Computed values

Task: estimate the r²SCAN+rVV10 result for LiTi2(PO4)3 (R-3c).
Answer: volume 12 Å³ per atom
Measurements on LiTi2(PO4)3 (R-3c) find a volume of 12.11 Å³/atom (diffraction).